Calculated properties

Task: estimate the r2SCAN result for orthorhombic IrMoGe (space group No. 62).
Answer: calculated band gap 0.00 eV

Q: What does HSE06 give for CuBr (space group Fm-3m)?
A: The calculated band gap is 1.99 eV.
In the lab, CuBr (γ, F-43m) shows a band gap of 3.08 eV (0 K, direct).

Q: What does HSE06 with spin-orbit coupling give for orthorhombic Ge2Se3 (space group No. 36)?
A: The calculated band gap is 1.44 eV.
Experiment gives Ge2Se3 (amorphous) an optical gap of 1.8 eV.

Q: What does HSE06 give for orthorhombic Zn2GeSiAs4 (space group No. 17)?
A: The calculated band gap is 1.51 eV.

Task: estimate the r2SCAN+rVV10 result for tetragonal Hg2CNCl (space group No. 99).
Answer: calculated band gap 1.30 eV

Q: What does PBEsol give for tetragonal IrHf3 (space group No. 121)?
A: The calculated band gap is 0.00 eV.

Q: What does r2SCAN give for orthorhombic Ir2Lu3Ge3 (space group No. 63)?
A: The calculated band gap is 0.00 eV.

Q: What does HSE06 give for rhombohedral Bi2Cu3K3 (space group No. 166)?
A: The calculated band gap is 1.68 eV.

Q: What does an optimally tuned hybrid with spin-orbit coupling give for orthorhombic indium(II) sulfide (InS) (space group No. 62)?
A: The calculated band gap is 2.56 eV.
In the lab, InS (β, orthorhombic, Pnnm) shows a band gap of 2.07 eV (indirect).

Task: estimate the HSE06 result for rhombohedral SnCaSe2 (space group No. 166).
Answer: calculated band gap 1.46 eV

Q: What does HSE06 give for tetragonal ZnNaP (space group No. 129)?
A: The calculated band gap is 1.79 eV.

Q: What does r2SCAN+rVV10 give for TlAcTe2 (space group I41/amd)?
A: The calculated band gap is 1.40 eV.

Q: What does HSE06 give for cubic thallium metaniobate (TlNbO3) (space group No. 221)?
A: The calculated band gap is 0.76 eV.

Q: What does r2SCAN+rVV10 give for orthorhombic RuSnSe (space group No. 31)?
A: The calculated band gap is 0.62 eV.

Task: estimate the HSE06 result for tetragonal Bi2Ba2K3H (space group No. 119).
Answer: calculated band gap 0.92 eV

Task: estimate the r2SCAN+rVV10 result for TlGeI2Cl (space group Cm).
Answer: calculated band gap 0.75 eV

Q: What does r2SCAN+rVV10 give for tetragonal Zr2Ba3Te3S4 (space group No. 139)?
A: The calculated band gap is 0.46 eV.

Task: estimate the HSE06 result for K2HfAs6O12 (space group P-3).
Answer: calculated band gap 4.40 eV

Task: estimate the HSE06 result for tetragonal BeSrH4 (space group No. 141).
Answer: calculated band gap 3.57 eV

Task: estimate the r2SCAN result for cubic Mn3As2 (space group No. 224).
Answer: calculated band gap 0.84 eV

Q: What does rev-vdW-DF2 give for monoclinic Sb2TeSe2 (space group No. 6)?
A: The calculated band gap is 0.47 eV.

Q: What does r2SCAN give for orthorhombic Pb2CaO3 (space group No. 47)?
A: The calculated band gap is 0.00 eV.

Task: estimate the r2SCAN+D4 result for tetragonal CdLi2O2 (space group No. 115).
Answer: calculated band gap 2.04 eV

Task: estimate the HSE06 result for trigonal HgCsBr3 (space group No. 152).
Answer: calculated band gap 2.07 eV
Experiment gives HgCsBr3 (trigonal noncentrosymmetric, P32) a band gap of 3.0 eV (powder, UV-vis diffuse reflectance).